Computed values

With HISS, we obtain for TiCu3LiSe4 (space group P-43m) a bulk elastic modulus of 44 GPa.

Calculations on GaRbTe2 (space group I4/mcm) with r²SCAN yield a CBM effective mass of 0.32 m_0.

Calculations on Al2Ga3InP6 (space group Cm) with TASK yield a reciprocal of the direction-averaged inverse hole effective mass of 0.314 m_0.

With HSE, we obtain for ordered Cd0.25Hg0.25Zn0.5S (space group R3m) a theoretical smallest direct gap of 1.732 eV.

With HSE, we obtain for HgLaCsBr6 (space group P312) (under 1 GPa) a theoretical band gap of 3.23 eV.

With SevenNet-0 (machine-learned potential), we obtain for tin antimonide (space group R3m) (with the lattice vectors of BiSb) (remark: without LO-TO splitting) a highest Γ-point phonon frequency of 106 cm-1.

With optB86b-vdW, we obtain for C54 TiGe2 (space group Fddd) (+1% biaxial strain in the (001) plane) a volume of 16.4 Å³ per atom. As measured, unstrained TiGe2 (Fddd) has a volume of 15.97 Å³/atom (diffraction).

With r²SCAN, we obtain for Cd2PbTe3 (space group Pmn2_1) a frequency of the lowest Γ-point optical mode (negative values denote imaginary frequencies) of 11.56 cm-1.

With r2SCAN-L, we obtain for Co2NiGe2 (space group R3m) a D(E) averaged from about 0.2 eV below to about 0.2 eV above EF of 0.514 states/eV per atom.

Calculations on wurtzite zinc monoxide (space group P6_3mc) (strained +4.5% in shear between [0001] and [11-20]) with r²SCAN yield a theoretical smallest direct gap of 1.199 eV. Experiment gives unstrained ZnO (adamantine, P63mc) a band gap of 3.3 eV (300 K).

With GGA-PBEsol, we obtain for SnCdMgSe2S (space group Cm) a polycrystalline transverse sound velocity of 2.303 km/s and a Debye temperature from elastic constants of 272.8 K.

Calculations on AlSb (space group F-43m) with optB88-vdW yield a volume of 30.2 Å³ per atom. In the lab, it shows a volume of 28.86 Å³/atom (diffraction).

With HSE, we obtain for Zn3Hg2MgO6 (space group P3m1) a theoretical band gap of 0.84 eV.

Calculations on MoRu2Si (space group P4/mmm) with RPA@r2SCAN yield a ΔEf of -0.33 eV atom⁻¹.

Calculations on VZrTi2Ge2 (space group P-4m2) (-0.5% (001) biaxial strain) with HSEsol yield a volume of 16.2 Å³ per atom.

Calculations on BaRu2SiP (space group I4mm) with r²SCAN yield a calculated density of 6.560 g/cm³, a mean distance to the closest neighbouring atom of 2.548 Å, a length of lattice vector a of 4.156 Å, a unit-cell edge length c of 11.68 Å and a ⟨dNN⟩ (Ba site, 22-fold coordination) of 3.687 Å.

Calculations on Sc2IrSn (space group P4/mmm) with SevenNet-0 (machine-learned potential) yield a frequency of the lowest Γ-point optical mode (negative values denote imaginary frequencies) of 42.85 cm-1.

With MACE-MPA-0 (machine-learned potential), we obtain for Al6Ni2FeMn3 (space group Cmmm) a bulk elastic modulus of 126 GPa.

With GW (G0W0 from r2SCAN), we obtain for CdSnSeTe (space group P6_3mc) a theoretical band gap of 0.95 eV.

With GGA-PBEsol, we obtain for InZn3O4 (space group I-42m) a volume of 13.0 Å³ per atom.

Calculations on AuKRbP (space group P2_1/m) with rev-vdW-DF2 yield a volume of 29.2 Å³ per atom.

With SCAN+rVV10, we obtain for SnCdPb2Se4 (space group R3m) (remark: doubtful) a CBM effective mass of 0.15 m_0.

Calculations on InCaBr3 (space group Cmcm) with evGW0@PBEsol yield a theoretical band gap of 4.72 eV.

With AM05, we obtain for TaMoSi (space group Cmcm) (remark: doubtful: it includes the strain energy of another functional's geometry) a ΔEf of -0.40 eV atom⁻¹.

With r2SCAN+SOC, we obtain for ordered Ge0.875Si0.125 (space group R3m) a ΔEf of 0.01 eV atom⁻¹.

With r²SCAN, we obtain for MoNbZr2C3 (space group R3m) (with the lattice vectors of Ta2NbMoC3) a mean distance to the closest neighbouring atom of 2.180 Å and a d_avg (Zr site to first-shell neighbours) of 2.248 Å.

Calculations on V4WNb (space group F-43m) with MACE-MPA-0 (machine-learned potential) yield a volume of 14.8 Å³ per atom.

With HSE, we obtain for Be7CdS5Se3 (space group P3m1) (+1% (0001) biaxial strain) a theoretical smallest direct gap of 3.124 eV.

Calculations on ordered PbGeSe0.5S0.5Te (space group Pm) with HSE (remark: doubtful: the cells may differ in a second way, such as a distortion that only some of them made, so their differences needn't come from the stated change) yield a mean distance to the closest neighbouring atom of 2.727 Å.

With HSE, we obtain for Mg3HfPd4 (space group P4/mmm) a D(E) averaged from about 0.2 eV below to about 0.2 eV above EF of 0.389 states/eV per atom.

With r²SCAN, we obtain for Ga3CuAs2Te2 (space group P-4m2) (+0.5% (110) biaxial strain) a volume of 25.1 Å³ per atom.

Calculations on AuPdSrSi2 (space group I-4m2) (uniaxially strained by -1.2% along [110]) with MACE-MPA-0 (machine-learned potential) yield a frequency of the lowest Γ-point optical mode (negative values denote imaginary frequencies) of 59.81 cm-1.